Calculated properties

crystal	space group	system	theory	remark	result	measured
rock salt calcium monoselenide	-	uniaxial strain ε = +3% along [001]	PBEsol on HSE06 bands + SOC	-	isotropic average of the electron mobility at room temperature 65.69 cm²/Vs; electron mobility along the stress direction at room temperature 65.46 cm²/Vs; μ_n (⊥ stress, avg., 300 K) 65.81 cm²/Vs; hole mobility μ_h at room temperature (averaged over directions) 39.33 cm²/Vs; longitudinal hole mobility μ_h (along the stress, T = 300 K) 34.21 cm²/Vs; 300 K mobility of holes averaged over directions perpendicular to the stress 41.89 cm²/Vs	-
CaAlSiH	No. 156	-	PBEsol on HSE06 bands + SOC	doubtful: the k-mesh, or the interpolation on it, may be too coarse	isotropic average of the electron mobility at room temperature 161.6 cm²/Vs; in-plane (basal) electron mobility at room temperature 219.8 cm²/Vs; 300 K electron mobility along the crystallographic c-axis 45.12 cm²/Vs	-
O3-NaRhO₂	No. 166	+3% biaxial strain parallel to (0001)	PBEsol on HSE06 bands + SOC	-	isotropic average of the electron mobility at room temperature 35.97 cm²/Vs; average electron mobility μ_e parallel to the strain plane at room temperature 40.79 cm²/Vs; 300 K electron mobility, perpendicular to the plane of strain 26.33 cm²/Vs	-
3C-gallium(III) phosphide	-	+2.4% biaxial strain parallel to (001)	PBEsol on HSE06 bands + SOC	-	isotropic average of the electron mobility at room temperature 475.4 cm²/Vs; average electron mobility μ_e parallel to the strain plane at room temperature 625.2 cm²/Vs; 300 K electron mobility, perpendicular to the plane of strain 175.8 cm²/Vs; hole mobility μ_h at room temperature (averaged over directions) 631.6 cm²/Vs; in-plane averaged hole mobility μ_h (strained plane, T = 300 K) 495.1 cm²/Vs; out-of-plane hole mobility at room temperature (normal to the strain plane) 904.5 cm²/Vs	unstrained GaP (F-43m): electron mobility 160 cm²/(V s) (low-field), hole mobility 150 cm²/(V s) (300 K, handbook's upper value for pure samples)
AlBAs₂	No. 115	+2% biaxial strain parallel to (001)	PBEsol on HSE06 bands + SOC	doubtful	isotropic average of the electron mobility at room temperature 269.7 cm²/Vs; average electron mobility μ_e parallel to the strain plane at room temperature 349.2 cm²/Vs; 300 K electron mobility, perpendicular to the plane of strain 110.8 cm²/Vs; out-of-plane hole mobility at room temperature (normal to the strain plane) 579.2 cm²/Vs	-
YInN2	P3m1	-	PBEsol on HSE06 bands + SOC	-	isotropic average of the electron mobility at room temperature 703.2 cm²/Vs; in-plane (basal) electron mobility at room temperature 895.3 cm²/Vs; 300 K electron mobility along the crystallographic c-axis 318.9 cm²/Vs	-
wurtzite aluminium nitride	No. 186	-	PBEsol on HSE06 bands + SOC	-	isotropic average of the electron mobility at room temperature 793.5 cm²/Vs; in-plane (basal) electron mobility at room temperature 916.1 cm²/Vs; 300 K electron mobility along the crystallographic c-axis 548.4 cm²/Vs; average electron mobility μ_e parallel to the strain plane at room temperature 732.2 cm²/Vs; 300 K electron mobility, perpendicular to the plane of strain 916.1 cm²/Vs; hole mobility μ_h at room temperature (averaged over directions) 69.20 cm²/Vs	electron mobility 426 cm²/(V s), hole mobility 14 cm²/(V s) (wurtzite, 300 K, intrinsic)
zinc blende aluminium phosphide	-	shear strain of +1.2% between the [110] and [001] directions	PBEsol on HSE06 bands + SOC	-	isotropic average of the electron mobility at room temperature 518.5 cm²/Vs; hole mobility μ_h at room temperature (averaged over directions) 144.1 cm²/Vs	unstrained AlP (zincblende, F-43m): electron mobility 80 cm²/(V s) (300 K, intrinsic)
ScInN₂	No. 115	+2% biaxial strain parallel to (001)	PBEsol on HSE06 bands + SOC	-	isotropic average of the electron mobility at room temperature 643.6 cm²/Vs; average electron mobility μ_e parallel to the strain plane at room temperature 710.7 cm²/Vs; 300 K electron mobility, perpendicular to the plane of strain 509.4 cm²/Vs; hole mobility μ_h at room temperature (averaged over directions) 35.22 cm²/Vs; in-plane averaged hole mobility μ_h (strained plane, T = 300 K) 33.59 cm²/Vs; out-of-plane hole mobility at room temperature (normal to the strain plane) 38.49 cm²/Vs	-
chalcopyrite-type LiPN₂	-	uniaxial strain ε = +1% along [100]	PBEsol on HSE06 bands + SOC	-	isotropic average of the electron mobility at room temperature 258.6 cm²/Vs; electron mobility along the stress direction at room temperature 254.3 cm²/Vs; μ_n (⊥ stress, avg., 300 K) 260.6 cm²/Vs	-
CuAu-ordered GaAlAs2	P-4m2	-0.8% uniaxial strain along [001]	PBEsol on HSE06 bands + SOC	-	isotropic average of the electron mobility at room temperature 1272 cm²/Vs; electron mobility along the stress direction at room temperature 1308 cm²/Vs; μ_n (⊥ stress, avg., 300 K) 1254 cm²/Vs; hole mobility μ_h at room temperature (averaged over directions) 228.9 cm²/Vs; longitudinal hole mobility μ_h (along the stress, T = 300 K) 255.8 cm²/Vs; 300 K mobility of holes averaged over directions perpendicular to the stress 215.4 cm²/Vs	-
zinc blende gallium(III) antimonide	-	uniaxial strain ε = +1.5% along [111]	PBEsol on HSE06 bands + SOC	-	isotropic average of the electron mobility at room temperature 39050 cm²/Vs; electron mobility along the stress direction at room temperature 37900 cm²/Vs; μ_n (⊥ stress, avg., 300 K) 39630 cm²/Vs; hole mobility μ_h at room temperature (averaged over directions) 2069 cm²/Vs; longitudinal hole mobility μ_h (along the stress, T = 300 K) 641.9 cm²/Vs; 300 K mobility of holes averaged over directions perpendicular to the stress 2783 cm²/Vs	unstrained GaSb (F-43m): electron mobility 0.5 m²/(V s) (300 K, pure); unstrained GaSb (ZnS type, F-43m): hole mobility 1400 cm²/(V s)
MgZnO₂	No. 123	+2.4% biaxial strain parallel to (001)	PBEsol on HSE06 bands + SOC	doubtful	isotropic average of the electron mobility at room temperature 245.6 cm²/Vs; average electron mobility μ_e parallel to the strain plane at room temperature 244.6 cm²/Vs; 300 K electron mobility, perpendicular to the plane of strain 247.6 cm²/Vs	-
zinc blende ZnO	-	uniaxial strain ε = -2.4% along [110]	PBEsol on HSE06 bands + SOC	-	isotropic average of the electron mobility at room temperature 306.9 cm²/Vs; electron mobility along the stress direction at room temperature 297.7 cm²/Vs; μ_n (⊥ stress, avg., 300 K) 311.4 cm²/Vs	unstrained ZnO (zincite, P63mc): electron mobility 200 cm²/(V s) (lattice mobility)
GaAlN₂	No. 166	-	PBEsol on HSE06 bands + SOC	-	isotropic average of the electron mobility at room temperature 537.6 cm²/Vs; in-plane (basal) electron mobility at room temperature 508.9 cm²/Vs; 300 K electron mobility along the crystallographic c-axis 595.1 cm²/Vs; electron mobility along the stress direction at room temperature 595.1 cm²/Vs; μ_n (⊥ stress, avg., 300 K) 508.9 cm²/Vs; hole mobility μ_h at room temperature (averaged over directions) 42.48 cm²/Vs	Al0.5Ga0.5N (alloy, P63mc): electron mobility 33.6 cm²/(V s) (film, doped, 1.4e+18 carriers per cm³, 295 K, Hall mobility, van der Pauw Hall effect), electron mobility 74 cm²/(V s) (film, 4.4e+18 carriers per cm³, n-type, Si-In co-doped); Al0.5Ga0.5N (alloy, wurtzite, P63mc): hole mobility 2.7 cm²/(V s) (film, 2.2e+17 carriers per cm³, p-type, Mg-doped, on AlN/sapphire template)
InGaN2	P-4m2	+1% biaxial strain in the (110) plane	PBEsol on HSE06 bands + SOC	-	isotropic average of the electron mobility at room temperature 2925 cm²/Vs; average electron mobility μ_e parallel to the strain plane at room temperature 2833 cm²/Vs; 300 K electron mobility, perpendicular to the plane of strain 3109 cm²/Vs; hole mobility μ_h at room temperature (averaged over directions) 162.6 cm²/Vs; in-plane averaged hole mobility μ_h (strained plane, T = 300 K) 119.4 cm²/Vs; out-of-plane hole mobility at room temperature (normal to the strain plane) 249.2 cm²/Vs	-
Zr₂N₂S	No. 164	-1% biaxial strain parallel to (0001)	PBEsol on HSE06 bands + SOC	-	isotropic average of the electron mobility at room temperature 223.7 cm²/Vs; average electron mobility μ_e parallel to the strain plane at room temperature 268.6 cm²/Vs; 300 K electron mobility, perpendicular to the plane of strain 133.9 cm²/Vs; hole mobility μ_h at room temperature (averaged over directions) 221.2 cm²/Vs; in-plane averaged hole mobility μ_h (strained plane, T = 300 K) 208.2 cm²/Vs; out-of-plane hole mobility at room temperature (normal to the strain plane) 247.1 cm²/Vs	-
rock salt strontium sulphide	No. 225	P = 6 GPa	PBEsol on HSE06 bands + SOC	-	isotropic average of the electron mobility at room temperature 82.97 cm²/Vs; hole mobility μ_h at room temperature (averaged over directions) 33.20 cm²/Vs	-
TiSi₃C₄	No. 115	-1% biaxial strain parallel to (001)	PBEsol on HSE06 bands + SOC	-	isotropic average of the electron mobility at room temperature 75.84 cm²/Vs; average electron mobility μ_e parallel to the strain plane at room temperature 78.25 cm²/Vs; hole mobility μ_h at room temperature (averaged over directions) 281.8 cm²/Vs; in-plane averaged hole mobility μ_h (strained plane, T = 300 K) 249.1 cm²/Vs; out-of-plane hole mobility at room temperature (normal to the strain plane) 347.0 cm²/Vs	-
zinc telluride	No. 216	-1.5% biaxial strain parallel to (001)	PBEsol on HSE06 bands + SOC	-	isotropic average of the electron mobility at room temperature 1475 cm²/Vs; average electron mobility μ_e parallel to the strain plane at room temperature 1473 cm²/Vs; 300 K electron mobility, perpendicular to the plane of strain 1478 cm²/Vs; hole mobility μ_h at room temperature (averaged over directions) 244.5 cm²/Vs; in-plane averaged hole mobility μ_h (strained plane, T = 300 K) 272.9 cm²/Vs; out-of-plane hole mobility at room temperature (normal to the strain plane) 187.9 cm²/Vs	ZnTe (F-43m): hole mobility 0.01 m²/(V s) (300 K, p-type); unstrained ZnTe (zincblende, F-43m): electron mobility 340 cm²/(V s) (300 K)
Ga₂AlN₃	No. 156	-	PBEsol on HSE06 bands + SOC	-	isotropic average of the electron mobility at room temperature 1330 cm²/Vs; in-plane (basal) electron mobility at room temperature 1326 cm²/Vs; 300 K electron mobility along the crystallographic c-axis 1338 cm²/Vs; hole mobility μ_h at room temperature (averaged over directions) 59.21 cm²/Vs; hole drift mobility μ_p (⊥ c, T = 300 K) 81.16 cm²/Vs; hole drift mobility μ_p (∥ c, T = 300 K) 15.31 cm²/Vs	-
antiperovskite Ca₃NSb	-	-	PBEsol on HSE06 bands + SOC	-	isotropic average of the electron mobility at room temperature 190.7 cm²/Vs; hole mobility μ_h at room temperature (averaged over directions) 272.7 cm²/Vs	-
ScYN₂	No. 160	-	PBEsol on HSE06 bands + SOC	-	isotropic average of the electron mobility at room temperature 24.05 cm²/Vs; in-plane (basal) electron mobility at room temperature 23.49 cm²/Vs; 300 K electron mobility along the crystallographic c-axis 25.19 cm²/Vs; hole mobility μ_h at room temperature (averaged over directions) 13.78 cm²/Vs; hole drift mobility μ_p (⊥ c, T = 300 K) 13.01 cm²/Vs; hole drift mobility μ_p (∥ c, T = 300 K) 15.30 cm²/Vs	-
2H-SiC	P63mc	+1.5% biaxial strain in the (10-10) plane	PBEsol on HSE06 bands + SOC	-	isotropic average of the electron mobility at room temperature 1549 cm²/Vs; average electron mobility μ_e parallel to the strain plane at room temperature 1699 cm²/Vs; 300 K electron mobility, perpendicular to the plane of strain 1248 cm²/Vs; hole mobility μ_h at room temperature (averaged over directions) 337.4 cm²/Vs; in-plane averaged hole mobility μ_h (strained plane, T = 300 K) 174.2 cm²/Vs; out-of-plane hole mobility at room temperature (normal to the strain plane) 663.9 cm²/Vs	unstrained SiC (4H, P63mc): electron mobility 1000 cm²/(V s) (bulk mobility); unstrained SiC (6-layer polytype, P63mc): hole mobility 90 cm²/(V s) (300 K, handbook's upper value for pure samples)